1. FeMnCaAs2 (#119): GGA-PBEsol lattice constant a 3.795 Å, lattice constant c 11.57 Å, density 5.990 g/cm³, mean distance to the nearest neighbour 2.489 Å
2. CrB-type CaSi: r²SCAN density of states within about 0.2 eV of the Fermi level 0.370 states/eV per atom, melting point 1595 K [experimental value: melting point 1597 K (handbook value)]
3. Ta6GeSi (Pm-3): GGA-PBEsol Poisson's ratio (Hill average) 0.344, longitudinal speed of sound in a polycrystal 4.539 km/s, transverse speed of sound in a polycrystal 2.212 km/s, elastic Debye temperature 290.4 K
4. TaTiCSi (#160): LAK (remark: doubtful: it includes the strain energy of another functional's geometry) formation energy -0.52 eV/atom
5. CdCl2 (#166), +4.5% [0001]/[1-100] shear strain: PBE+D3(BJ) energy relative to the unstrained cell 0.826 meV/atom, shear stress 0.223 GPa
6. BiZnHgCl (#156): LDA density of states within about 0.2 eV of the Fermi level 0.217 states/eV per atom, mean Fermi velocity 4.965 10⁵ m/s
7. MgLa2TiO6 (P4/mmm): r²SCAN hole mass (harmonic mean over directions) 1.004 m_e
8. Mo2Co (Fm-3m), at 3 GPa: AM05 volume 14.9 Å³/atom
9. ordered W0.5Mo0.5Al5 (#149), under biaxial strain of -1% in the (10-10) plane: GGA-PBE lattice constant c 8.796 Å, density 4.988 g/cm³, mean distance to the nearest neighbour 2.733 Å, shortest distance from Mo to its first shell of neighbours 2.728 Å, longest distance from Mo to its first shell of neighbours 2.856 Å, strain normal to the (10-10) plane 0.567 %
10. CuIn4AuSn4 (C2), +0.75% biaxial strain in the (001) plane: GGA-PBEsol calculated band gap 0.00 eV
11. InN (#194): GGA-PBEsol shear modulus (Hill average) 42.13 GPa, Young's modulus (Hill average) 116.7 GPa, energy relative to the wurtzite structure 339.9 meV/atom, Poisson's ratio (Hill average) 0.385
12. ordered Na0.5Li0.5Ga4 (#12): rVV10 (remark: doubtful: it includes the strain energy of another functional's geometry) formation energy -0.11 eV/atom
13. HgMg2SeTe2 (P3m1), -1.2% biaxial strain in the (0001) plane: PBE+D3(BJ) lowest optical phonon at the zone centre (negative if imaginary) 10.10 cm⁻¹
14. TaNbCN (Pmm2): GGA-PBE volume 11.2 Å³/atom
15. Bi4AsO4Br (#12): PET-MAD-S 1.6+D3(BJ) (machine-learned potential) volume 18.9 Å³/atom
16. Pb3SrBa2O9 (#6): GGA-PBEsol volume 15.6 Å³/atom
17. MnFe2Ni3 (Pmmm), +0.75% biaxial strain in the (100) plane: PET-OMat-S (machine-learned potential) energy relative to the unstrained cell 1.351 meV/atom, mean in-plane stress, positive in tension 2.480 GPa
18. MnHfSi2 (#31): PW91 density of states within about 0.2 eV of the Fermi level 0.389 states/eV per atom, spin polarisation near the Fermi level 50.94 %, largest spin moment on one atom 1.140 μB
19. V2Ta3Hf2C7 (#160), under biaxial strain of +1.2% in the (0001) plane: GGA-PBEsol density of states within about 0.4 eV of the Fermi level 0.345 states/eV per atom, energy relative to the unstrained cell 5.395 meV/atom, mean in-plane stress, positive in tension 6.868 GPa
20. NbAl3C4 (#65): GGA-PBE formation energy 0.20 eV/atom
21. BaSrRu2O6 (Fm-3m): LDA (VWN) magnetic moment 0.20 μB/atom
22. CoNiSi4 (P4/mmm): GFN1-xTB (tight binding) volume 14.2 Å³/atom
23. SnTiBa2O6 (#123), (001) plane strained biaxially by +2.4%, remaining dimensions unchanged: r²SCAN mean distance to the nearest neighbour 2.208 Å, shortest distance from Ba to its first shell of neighbours 2.913 Å, longest distance from Ba to its first shell of neighbours 2.941 Å
24. SnPbSSe (#38), under uniaxial strain of -3% in the [100] direction: r²SCAN+rVV10 lattice constant a 4.123 Å, lattice constant b 4.265 Å, lattice constant c 11.83 Å, density 6.976 g/cm³, mean distance to the nearest neighbour 2.702 Å, shortest distance from Se to its first shell of neighbours 2.650 Å
25. LiFe3 (#221): GGA-PBEsol magnetic moment 1.42 μB/atom
26. Sn2Mo (#180): PET-MAD-S 1.6 (machine-learned potential) volume 19.4 Å³/atom
27. Bi2Te3, 2D sheet: GGA-PBEsol mean distance to the nearest neighbour 3.080 Å, height between the outermost atoms 7.500 Å, lattice constant a 4.349 Å, mean distance from the Bi site to its 6 nearest neighbours 3.136 Å
28. wurtzite GaAs (#186), under biaxial strain of +1.5% in the (0001) plane: PET-OMAD-S (machine-learned potential) volume 23.3 Å³/atom [experimental value: unstrained GaAs (F-43m): volume 22.59 Å³/atom (diffraction)]
29. vacancy-ordered double perovskite PdRb2I6, under uniaxial strain of -1.5% in the [111] direction: GGA-PBEsol energy relative to the unstrained cell 0.553 meV/atom, uniaxial stress, positive in tension -0.320 GPa
30. SnZnAg6 (#25), pressure: 5 GPa: PBEsol+SOC density of states within about 0.2 eV of the Fermi level 0.322 states/eV per atom
31. NiSr2TeO6 (#87): PBE0 (remark: not the ground state) largest spin moment on one atom 1.734 μB
32. Cd2PI (P3m1), -2.4% biaxial strain in the (0001) plane, other dimensions held: LDA energy relative to the unstrained cell 13.03 meV/atom, mean in-plane stress, positive in tension -3.060 GPa